We ran r2SCAN meta-GGA on orthorhombic HfRhSi2 in #63 and found that its mean imaginary dielectric constant ε₂ due to interband transitions at wavelengths of 800 to 2500 nm is 32.

We ran r2SCAN meta-GGA on orthorhombic Sc2CuAl3 in #25 and found that its Sc 3d orbital occupancy per atom is 1.9, its scandium 3d band centre (filled states only, Fermi level at zero) is -1.68 eV, its Cu 3d orbital occupancy per atom is 9.7, its copper 3d band centre (filled states only, Fermi level at zero) is -3.24 eV, its Al 3p orbital occupancy per atom is 2.5 and its aluminum 3p band centre (filled states only, Fermi level at zero) is -2.80 eV.

When monoclinic V2GaAl2 in #15 is calculated with r2SCAN meta-GGA, the C11 is 194 GPa, the C12 is 61.3 GPa, the C13 is 48.6 GPa, the C22 is 238 GPa, the C23 is 93.2 GPa and the C33 is 174 GPa.

We ran r2SCAN meta-GGA on BaPt5 in P6/mmm and found that its absorption cross section per unit volume of a small sphere in water from 400 to 700 nm is 15 μm²/μm³ and its absorption cross section per unit volume of a small sphere in water from 700 to 1350 nm is 4.4 μm²/μm³.

When tetragonal CaNiRhAs2 in #119 is calculated with r2SCAN meta-GGA, the average QTAIM charge of Ca is 1.43 e, the average QTAIM charge of Ni is 0.02 e, the average QTAIM charge of Rh is -0.48 e and the average QTAIM charge of As is -0.48 e.

When trigonal CaCl2·6H2O in #150 is calculated with r2SCAN+rVV10, the CBM effective mass is 0.47 m_e.

When cubic ScAg2Zn in #225 is calculated with r2SCAN meta-GGA (remark: metallic, and in good metals electrons carry most of the heat), the B/G ratio is 4.34, the speed of sound (longitudinal) is 4.06 km s⁻¹, the transverse sound velocity is 1.71 km s⁻¹, the mean sound velocity vm is 1.93 km s⁻¹, the characteristic Debye temperature Θ is 222 K and the minimum lattice thermal conductivity is 0.62 W/(m K).

We ran r2SCAN+rVV10 on monoclinic K2HgSe2 in #12 and found that its calculated bandgap is 2.01 eV.

When YAu2Al5 in Immm is calculated with r2SCAN meta-GGA, the Fermi-level DOS projected onto Y 4d orbitals (per eV per Y atom) is 0.45, the Fermi-level DOS projected onto Au 5d orbitals (per eV per Au atom) is 0.050 and the Fermi-level DOS projected onto Al 3p orbitals (per eV per Al atom) is 0.19.

When hexagonal Ce3BeCrS7 in #173 is calculated with HSE06 hybrid DFT, the calculated bandgap is 2.09 eV.

We ran r2SCAN meta-GGA on pyrite-type palladium disulfide in #205 and found that its optical dielectric constant (real part, 633 nm) is 3.4 and its Im(ε) at 633 nm is 3.1.

When orthorhombic YNi2In3 in #63 is calculated with r2SCAN meta-GGA, the volume per atom is 19.1 Å³ per atom.

When ScCo4Pd in F-43m is calculated with r2SCAN meta-GGA, the nearest-neighbour Co–Co distance is 2.39 Å, the shortest Co–Pd bond length is 2.81 Å and the shortest Sc–Co bond length is 2.81 Å.

We ran r2SCAN meta-GGA on orthorhombic Ba2Zn2In in #71 and found that its shear modulus G is 14.3 GPa, its tensile modulus is 36.5 GPa, its Poisson ratio (ν) is 0.27, its crystal density is 5.45 g/cm3, its modulus of hydrostatic compression is 25.7 GPa and its universal elastic anisotropy (AU) is 1.7.

When hexagonal Hf4Ti3 in #176 is calculated with r2SCAN meta-GGA, the nearest-neighbour Ti–Ti distance is 2.92 Å, the shortest Hf–Ti bond length is 2.96 Å and the nearest-neighbour Hf–Hf distance is 3.05 Å.

When D023 MgAg3 in #139 is calculated with r2SCAN meta-GGA, the λ_dip (reflectance) is 460 nm and the R_min at the reflectivity dip is 55 %.

When AlVO3 in P-1 is calculated with r2SCAN+U, the shear modulus G is 115 GPa, the tensile modulus is 297 GPa, the Poisson ratio (ν) is 0.29, the crystal density is 4.48 g/cm3, the modulus of hydrostatic compression is 239 GPa and the universal elastic anisotropy (AU) is 0.17.

We ran HSE06 hybrid DFT on tetragonal Ba2TiSe2S2 in #139 and found that its calculated bandgap is 0.47 eV.

When triclinic AgNb2F12 in #2 is calculated with r2SCAN+rVV10, the magnetic moment per atom is 0.07 Bohr magnetons per atom.

When trigonal SrMg2N2 in #164 is calculated with GW (G₀W₀@r2SCAN), the calculated bandgap is 3.36 eV.

We ran r2SCAN meta-GGA on orthorhombic Zr2CuZn3 in #25 and found that its volume per atom is 16.6 Å³ per atom.

We ran r2SCAN+SOC on Rb2Ca2USe6 in C2/m and found that its Eg (r2SCAN+SOC) is 0.85 eV.

We ran HSE06 hybrid DFT on monoclinic Ca2NiOsO6 in #14 and found that its calculated bandgap is 1.00 eV. Experiment gives it a band gap of 0.33 eV (polycrystal, transport gap from activated four-probe dc conductivity).

We ran r2SCAN meta-GGA on rhombohedral Ca2Pt6GaB in #166 and found that its Fermi-level DOS projected onto Ca 3d orbitals (per eV per Ca atom) is 0.16, its Fermi-level DOS projected onto Pt 5d orbitals (per eV per Pt atom) is 0.28, its Fermi-level DOS projected onto Ga 4s orbitals (per eV per Ga atom) is 0.026, its Fermi-level DOS projected onto Ga 4p orbitals (per eV per Ga atom) is 0.43 and its Fermi-level DOS projected onto B 2p orbitals (per eV per B atom) is 0.36.